Computed values

When ZnGa2SnN4 (I-4) is calculated with HSE06, the calculated energy band gap is 1.95 eV.
When FeSi-type OsSi (P213) is calculated with HSE06, the calculated energy band gap is 1.14 eV. Experiment gives it a band gap of 0.34 eV (cubic).
When Ba1 P1 Te3 (P2_1/c) is calculated with HSE06, the calculated energy band gap is 1.84 eV.
We ran r2SCAN on BeSc4SiS3 (P3m1) and found that its calculated energy band gap is 0.00 eV.
When (C2H6)(CH4)(HCl)2(PBrF2) (P1) is calculated with HSE06, the calculated energy band gap is 6.15 eV.
We ran r2SCAN+rVV10 on Bi1 Ca1 Se4 Y4 (I4/m) and found that its calculated energy band gap is 0.00 eV.
When As3 Hg2 P1 (P2_1) is calculated with HSE06, the calculated energy band gap is 1.10 eV.
We ran HSE06 on Mo19 S32 (R3m) and found that its calculated energy band gap is 0.14 eV.
We ran r2SCANh on F2 Mg1 O4 W1 Zn1 (P2/c) and found that its calculated energy band gap is 4.42 eV.
We ran HSE06 on Al3 Ga5 O16 Zn4 (R-3m) and found that its calculated energy band gap is 4.88 eV.
When Mo3 O12 Sc2 (Pbcn) is calculated with an optimally tuned hybrid with spin-orbit coupling, the calculated energy band gap is 6.21 eV.
We ran HSE06 on Cu2 Ge1 S3 Te1 Zn1 (Cm) and found that its calculated energy band gap is 1.22 eV.
We ran HSE06 on Ni2 Sn3 Ti3 (P3m1) and found that its calculated energy band gap is 0.00 eV.
We ran HSE06 on Be2SeS (P3m1) and found that its calculated energy band gap is 4.08 eV.
We ran HSE06 on Cd1 Mg1 O12 Sn4 Sr2 (R3) and found that its calculated energy band gap is 3.75 eV.
When Al5 B1 O5 (P3) is calculated with r2SCAN, the calculated energy band gap is 2.87 eV.
We ran HSE06+D3 on F3 P1 (Cm) and found that its calculated energy band gap is 7.34 eV.
When Ni9 O14 (C2/m) is calculated with r2SCAN+U, the calculated energy band gap is 1.06 eV.
When Ge1 S4 Sn3 (R3) is calculated with r2SCANh, the calculated energy band gap is 2.23 eV. As measured, Ge0.25Sn0.75S (Pnma) has a band gap of 1.27 eV (nanostructure, diffuse reflectance).
When O3 Pb1 Rb2 (Cmc2_1) is calculated with HSE06+D3, the calculated energy band gap is 2.91 eV.
We ran r2SCAN on Be2 Ge3 Mn3 (Cmcm) and found that its calculated energy band gap is 0.00 eV.
We ran r2SCANh on Ag1 K1 S1 (Cmcm) and found that its calculated energy band gap is 3.05 eV.
We ran r2SCAN+rVV10 on Ir1 Sb2 Ta9 (I4/mmm) and found that its calculated energy band gap is 0.00 eV.
We ran DD-RSH-CAM with spin-orbit coupling on orthorhombic perovskite CdSnO3 and found that its calculated energy band gap is 3.54 eV. When CdSnO3 (Pnma) is measured, the band gap is 3.0 eV (powder).